cubic perovskite NbSrO₃ (Pm-3m, No. 221), -0.5% uniaxial strain along [110]
functional: GGA-PBE
remark: without LO-TO splitting
ω_max(Γ): 587 cm-1

hexagonal MgSe (P6₃mc, No. 186), on the lattice of MgS
functional: GGA-PBE
remark: without LO-TO splitting
ω_max(Γ): 370 cm-1

tetragonal Pb₅S₂Se₂Te (I-4m2, No. 119)
functional: SevenNet-l3i5 (machine-learned potential)
remark: without LO-TO splitting
ω_max(Γ): 179 cm-1

rhombohedral Fe₄ZnCaO₈ (R3m, No. 160)
functional: SevenNet-0 (machine-learned potential)
remark: without LO-TO splitting
ω_max(Γ): 634 cm-1

trigonal ZrMo₂N₃ (P-3m1, No. 164)
functional: MACE-MPA-0 (machine-learned potential)
remark: without LO-TO splitting
ω_max(Γ): 518 cm-1

hexagonal Al₃Cd (P-6m2, No. 187)
functional: DFT-LDA
remark: without LO-TO splitting
ω_max(Γ): 305 cm-1

wurtzite ZnO (P6₃mc, No. 186), -1.5% biaxial strain in the (0001) plane
functional: WC
remark: without LO-TO splitting
ω_max(Γ): 563 cm-1
lab value: ZnO (P63mc): highest zone-centre phonon 552 cm⁻¹ (the silent B1 mode, at 10 K, by inelastic neutron scattering, on a single crystal)

rhombohedral ZnCdSeTe (R3m, No. 160), +1.6% biaxial strain in the (0001) plane
functional: GGA-PBE
remark: without LO-TO splitting
ω_max(Γ): 194 cm-1

trigonal Al₂GaPAs₂ (P3m1, No. 156), at 1.5 GPa
functional: GGA-PBEsol
remark: without LO-TO splitting
ω_max(Γ): 421 cm-1

orthorhombic GaScTe₂H₂ (Pmm2, No. 25)
functional: PET-MAD-S 1.6 (machine-learned potential)
remark: without LO-TO splitting
ω_max(Γ): 1514 cm-1

rutile GeO2 (P42/mnm), +0.8% biaxial strain in the (001) plane
functional: GGA-PBE
remark: without LO-TO splitting
ω_max(Γ): 773 cm-1
lab value: unstrained GeO2 (rutile-type, P42/mnm): highest zone-centre phonon 873 cm⁻¹ (300 K, micro-Raman spectroscopy)

monoclinic La₂Si₂O₇ (P2₁/m, No. 11)
functional: r2SCAN+D3(BJ)-ATM
remark: without LO-TO splitting
ω_max(Γ): 1031 cm-1

orthorhombic Cu₃Ir (Cmmm, No. 65)
functional: PET-OMat-S (machine-learned potential)
remark: without LO-TO splitting
ω_max(Γ): 244 cm-1

Ga4Te3Se (P3m1)
functional: PET-OMAD-S+D3(BJ) (machine-learned potential)
remark: without LO-TO splitting
ω_max(Γ): 292 cm-1

HfSnO4 (Cmmm), +1.6% biaxial strain in the (001) plane
functional: GGA-PBEsol
remark: without LO-TO splitting
ω_max(Γ): 734 cm-1

1T-TiSe₂, +1.5% biaxial strain in the (0001) plane
functional: DFT-LDA
remark: without LO-TO splitting
ω_max(Γ): 305 cm-1

3R-WS₂, at 1.5 GPa
functional: GFN1-xTB (tight binding)
remark: without LO-TO splitting
ω_max(Γ): 449 cm-1
lab value: WS2 (P63/mmc): highest zone-centre phonon 438 cm⁻¹ (at 300 K, by infrared reflectance, on a pressed pellet)

trigonal Zn₂Mg₂S₃Se (P3m1, No. 156), +0.8% biaxial strain in the (0001) plane
functional: GGA-PBEsol
remark: without LO-TO splitting
ω_max(Γ): 372 cm-1

C (Fd-3m), +1% biaxial strain in the (111) plane
functional: PET-OMat-S (machine-learned potential)
remark: without LO-TO splitting
ω_max(Γ): 1246 cm-1
lab value: unstrained C (diamond, Fd-3m): highest zone-centre phonon 1332 cm⁻¹ (single crystal, T2g, Raman)

trigonal ordered Si₀.₅Ge₀.₅ (P3m1, No. 156), -1.5% uniaxial strain along [1-100]
functional: GFN1-xTB (tight binding)
remark: without LO-TO splitting
ω_max(Γ): 388 cm-1
lab value: Si0.5Ge0.5 (diamond-type random alloy, Fd-3m): highest zone-centre phonon 490 cm⁻¹ (film, 300 K, Raman scattering)

cubic Au₂S (Pn-3m, No. 224), at 3 GPa
functional: AM05
remark: without LO-TO splitting
ω_max(Γ): 426 cm-1

cubic SnMg₂, at 1 GPa
functional: GGA-PBE
remark: without LO-TO splitting
ω_max(Γ): 250 cm-1
lab value: SnMg2 (antifluorite, Fm-3m) at ambient pressure: highest zone-centre phonon 221 cm⁻¹ (ceramic, 300 K, Raman spectroscopy)

tetragonal HfS₂ (P4₂/nmc, No. 137)
functional: SevenNet-l3i5 (machine-learned potential)
remark: without LO-TO splitting
ω_max(Γ): 360 cm-1
lab value: HfS2 (1T, P-3m1): highest zone-centre phonon 337.4 cm⁻¹ (single crystal, 300 K, Raman scattering)

tetragonal TaHfPb₂O₆ (P4/mmm, No. 123)
functional: MACE-MPA-0 (machine-learned potential)
remark: without LO-TO splitting
ω_max(Γ): 612 cm-1

rhombohedral Hg₂AsBr (R3m, No. 160)
functional: PET-OMat-S (machine-learned potential)
remark: without LO-TO splitting
ω_max(Γ): 186 cm-1

orthorhombic ordered Si₀.₅Sn₀.₅ (Pmma, No. 51), -2% uniaxial strain along [010]
functional: MACE-MPA-0 (machine-learned potential)
remark: without LO-TO splitting
ω_max(Γ): 379 cm-1

tetragonal Ga₃NAs₂ (I-4m2, No. 119)
functional: PBE+D3
remark: without LO-TO splitting
ω_max(Γ): 433 cm-1

rhombohedral ordered Al₀.₈In₀.₂N (R-3m, No. 166)
functional: PET-OMat-S (machine-learned potential)
remark: without LO-TO splitting
ω_max(Γ): 780 cm-1

In3Ga2P3As2 (R3m)
functional: GGA-PBEsol
remark: without LO-TO splitting
ω_max(Γ): 334 cm-1

orthorhombic LiHS (Pmc2₁, No. 26), -1% uniaxial strain along [010]
functional: GGA-PBEsol
remark: without LO-TO splitting
ω_max(Γ): 2570 cm-1

tetragonal HfO₂ (P4₂/nmc, No. 137), at 12 GPa
functional: PET-OMat-S+D3(BJ) (machine-learned potential)
remark: without LO-TO splitting
ω_max(Γ): 709 cm-1
lab value: HfO2 (P21/c) at ambient pressure: highest zone-centre phonon 773 cm⁻¹ (Raman scattering)

hexagonal PdFe (P-6m2, No. 187)
functional: GGA-PBEsol
remark: without LO-TO splitting
ω_max(Γ): 239 cm-1